Simulation summary

FeSi-type osmium monosilicide was studied in HSE06, where its theoretical energy band gap equals 1.16 eV. Measurements on OsSi (P213) find a band gap of 0.34 eV (cubic).
Within LDA, Cd$_3$S$_2$Se (P3m1) (-1.5% (0001) biaxial strain) is found to have a theoretical energy band gap of 0.36 eV.
Within TPSS, tausonite (STO) (pressurized to 6 GPa) is found to have a theoretical energy band gap of 2.16 eV. As measured, SrTiO3 (cubic perovskite, Pm-3m) at ambient pressure has a band gap of 3.2 eV.
Within HSE06, ordered Mg$_{0.5}$Zn$_{0.5}$O (Pmc2$_1$) (ε_[100] = +3%, uniaxial) is found to have a theoretical energy band gap of 3.79 eV. As measured, Mg0.5Zn0.5O (alloy) has a band gap of 4.5 eV (film).
Within vdW-DF, NiAs-type BaO (P63/mmc) (-1.6% uniaxial strain along [1-100]) is found to have a theoretical energy band gap of 2.50 eV. Experimentally, unstrained BaO (Fm-3m) has a band gap of 4.2 eV (single crystal).
Within HSE06@PBE, Si$_2$GeO$_6$ (C222) (+2.4% strain along [100], no Poisson relaxation) is found to have a theoretical energy band gap of 6.42 eV.
ScTaO$_4$ (scandium tantalate) (Pc) was studied in HSE06, where its theoretical energy band gap equals 4.65 eV.
Ga$_6$N$_3$P$_2$As (P3m1) was studied in revTPSS, where its theoretical energy band gap equals 0.00 eV.
ordered InTe$_{0.5}$Se$_{0.5}$ (Cm) (applied [001]–[010] shear of +3.38%) was studied in PBE0@PBE, where its theoretical energy band gap equals 1.44 eV.
Within HSE06, K$_2$TaNbO$_6$ (P4/mmm) (+2.4% strain along [001], no Poisson relaxation) is found to have a theoretical energy band gap of 2.70 eV. In the lab, unstrained KTa0.5Nb0.5O3 (alloy) shows a band gap of 3.6 eV.
ordered Hf$_{0.5}$Ti$_{0.5}$O$_2$ (Pc) was studied in HSE06, where its theoretical energy band gap equals 4.41 eV. Measurements on Hf0.5Ti0.5O2 (orthorhombic, Pbcn) find an optical gap of 3.42 eV (film, annealed, indirect allowed transition, XPS Hf:Ti 0.38:0.62, optical absorption).
A freestanding sheet of GeBi$_2$Te$_4$ (strained +3% along both in-plane axes) was studied in HSE06@PBE, where its theoretical energy band gap equals 0.41 eV.
Ga$_5$NP$_3$As (Imm2) was studied in r²SCAN+D3(BJ), where its theoretical energy band gap equals 0.90 eV.
Within PBEsol, PtPdSi$_2$ (Pmc2$_1$) (+3.6% biaxial (010) strain at constant perpendicular cell length) is found to have a theoretical energy band gap of 0.00 eV.
Within PBE, Zn2SSe (P3m1) is found to have a theoretical energy band gap of 1.52 eV.
ordered InP$_{0.25}$Sb$_{0.75}$ (P-4m2) was studied in PBEsol+D3(BJ), where its theoretical energy band gap equals 0.00 eV.
HfZrSe4 (Cmmm) (on the lattice of HfTiSe4) was studied in WC, where its theoretical energy band gap equals 0.00 eV.
Within PBE, Li2Mg2CS (P4mm) is found to have a theoretical energy band gap of 1.18 eV.
Ga$_2$CS (R3m) (+2% strain along [0001], no Poisson relaxation) was studied in AM05, where its theoretical energy band gap equals 0.87 eV.
Within revPBE, Ta$_6$GaPb (Pm-3) is found to have a theoretical energy band gap of 0.00 eV.
KBi2 (Fd-3m) was studied in optB88-vdW, where its theoretical energy band gap equals 0.00 eV. When it is measured, the band gap is 0 eV (a metal, no gap).
Ga$_4$N$_3$As (Pmm2) (applied [010]–[100] shear of +2.25%) was studied in r2SCAN, where its theoretical energy band gap equals 0.00 eV.
Within PBEsol, SrMgHfTiO$_6$ (F-43m) is found to have a theoretical energy band gap of 1.61 eV.
Within HSE06@PBE, CsCdI$_2$Br (Pmmm) is found to have a theoretical energy band gap of 2.22 eV.